Calculations on Mg2CdZnO4 [P-4m2, tetragonal] (biaxially strained by +3% in the (001) plane) with MACE-MPA-0 (machine-learned potential) yield a volume of 13.5 Å³ per atom.
With DFT-HSE06, we obtain for SrCuO6I [P312, trigonal] (uniaxial strain ε = +1.5% along [1-100]) a volume of 13.6 Å³ per atom.
With DFT-r2SCAN, we obtain for LaLuCo2Si2 [Imma, orthorhombic] (uniaxial strain ε = -1.2% along [100]) a volume of 18.4 Å³ per atom.
Calculations on Nb [Fddd, orthorhombic] (at 3 GPa) with DFT-PBEsol yield a volume of 17.5 Å³ per atom. Experimentally, Nb (Im-3m) at ambient pressure has a volume of 18.56 Å³/atom (diffraction).
Calculations on PO2 [C2, monoclinic] with r²SCAN+D3(BJ) yield a volume of 15.8 Å³ per atom.
Calculations on HfGe3O8 [P2/m] with DFT-PBEsol yield a volume of 10.2 Å³ per atom.
Calculations on Ti3NbGa2N2 [P3m1] with SG4 yield a volume of 13.0 Å³ per atom.
With BLYP, we obtain for CdPt2In [Pmm2, orthorhombic] (remark: doubtful) a volume of 19.3 Å³ per atom.